InCo2AsP (Fmm2); HSE06; calculated energy gap 0.00 eV
Pt2Si3 (P63/mmc); PET-OMat-S (machine-learned potential); cell volume per atom 16.3 Å³ per atom
VSb3S8 (R-3m); PBEsol+DMFT; highest long-lived on-site d-electron moment in the paramagnetic (PM) phase 1.659 μB; largest instantaneous d-shell moment m_inst 2.305 μB
Sc5BiSe4 (Immm), +1% isotropic strain within the (001) plane; r2SCAN; DOS near E_F (about ±0.2 eV) 0.565 states/eV per atom; strain energy per atom 1.976 meV atom⁻¹; mean in-plane stress (negative in compression) 1.417 GPa
orthorhombic CsPbBr3 (Pnma); r2SCAN (remark: doubtful: it includes the strain energy of another functional's geometry); relative energy vs. the Pm-3m polymorph -13.36 meV atom⁻¹
Au3AgPb4 (R3m); PBEsol; DOS near E_F (about ±0.2 eV) 0.410 states/eV per atom
Sc4Ir3Pd (Cmmm); PET-OMat-S (machine-learned potential); lowest ω_opt(Γ) (< 0 if imaginary) 90.51 cm^-1
ordered Zn0.75Mg0.25S (Cmmm); PBEsol; cell volume per atom 16.2 Å³ per atom
Ba3In2O6 (I4/mmm), -2.4% isotropic strain within the (001) plane; SCAN; cell volume per atom 16.8 Å³ per atom [expt.: unstrained Ba3In2O6 (I4/mmm): volume 17.33 Å³/atom (diffraction)]
TaCo2 (I4/mmm); HSE06; net magnetic moment μ 1.10 μ_B/atom
Cs2TeO4 (I4/mmm); LMBJ; electron effective mass m* 0.90 m_0
LaNiO2 (P4/mmm); r2SCAN (remark: doubtful); Hill-averaged shear modulus G_H 73.86 GPa; E_VRH 191.8 GPa; second-order elastic constant C11 321.0 GPa; second-order elastic constant C12 121.6 GPa; second-order elastic constant C13 77.41 GPa; second-order elastic constant C33 253.4 GPa